Task: estimate the GGA-PBEsol result for SiGe [R3m].
Answer: V/N 21.2 A^3/atom

Task: estimate the GGA-PBE result for GaAl2 [P-3m1] (+3% strain applied along the [0001] axis).
Answer: V/N 17.5 A^3/atom

Task: estimate the DFT-LDA result for Ga3AlN4 [Cm].
Answer: V/N 11.0 A^3/atom

Q: What does DFT-LDA give for Li6MnCl8 [Fm-3m]?
A: The V/N is 16.6 A^3/atom.

Q: What does PBE+D3(BJ) give for AuGaSeTe [R3m]?
A: The V/N is 24.6 A^3/atom.

In experiments on TiO2 (P42/mnm), the volume is 10.41 Å³/atom (diffraction).
Task: estimate the SevenNet-l3i5 (machine-learned potential) result for rutile (TiO2).
Answer: V/N 10.7 A^3/atom

Q: What does PET-OMAD-S (machine-learned potential) give for MgAg6Cl8 [Fm-3m] ((110) in-plane biaxial strain of -0.8%)?
A: The V/N is 21.2 A^3/atom.

Task: estimate the DFT-LDA result for CaCdF4 [P4/mmm] ((100) in-plane biaxial strain of -1.6%).
Answer: V/N 12.6 A^3/atom

In the lab, unstrained Cs4CdNi3F12 (R-3m) shows a volume of 16.70 Å³/atom (diffraction).
Task: estimate the GGA-PBEsol result for Cs4CdNi3F12 [R-3m] (+2.4% biaxial strain in the (0001) plane).
Answer: V/N 16.8 A^3/atom

Measurements on Ta (P-421m) find a volume of 18.34 Å³/atom (diffraction).
Task: estimate the GGA-PBEsol result for Ta [Fm-3m].
Answer: V/N 18.2 A^3/atom

Q: What does GGA-PBE give for LiFeF4 [I4_1/amd] (under 2.5 GPa pressure) (remark: not the ground state)?
A: The V/N is 11.2 A^3/atom.

Task: estimate the r2SCAN meta-GGA result for Ti4CN3 [C2/m] (+2.25% biaxial strain in the (001) plane).
Answer: V/N 10.0 A^3/atom